DFT results

LDA gives cubic sodium oxide (Na2O) (Fm-3m) ([111] axis strained uniaxially by +2.4%) a static dielectric constant ε_0 of 7. As measured, unstrained Na2O (Fm-3m) has a static permittivity of 15 (at 450 MHz).

PBE predicts that rhombohedral gallium fluoride (GaF3) (R-3c) has a static dielectric constant ε_0 of 7.

PBEsol gives defect chalcopyrite zinc thiogallate a static dielectric constant ε_0 of 9.

PBEsol gives alpha-HScO2 a static dielectric constant ε_0 of 14.

PBE gives rock-salt magnesium selenide ([110] axis strained uniaxially by -0.75%) a static dielectric constant ε_0 of 19.

PBEsol predicts that cubic strontium fluoride ((110)-plane biaxial strain: +2.4%) has a static dielectric constant ε_0 of 8. Experimentally, unstrained SrF2 (Fm-3m) has a static permittivity of 6.48.

r2SCAN predicts that YAH (yttrium orthoaluminate) has a static dielectric constant ε_0 of 15. Experiment gives YAlO3 (orthorhombic, Pnma) a static permittivity of 16 (at 1 MHz).

PBE gives HfSiO4 (F-43m) (-0.75% biaxial strain in the (001) plane) a static dielectric constant ε_0 of 4. In experiments on unstrained HfSiO4 (I41/amd), the static permittivity is 9.71 (powder, LCR meter at 1 MHz).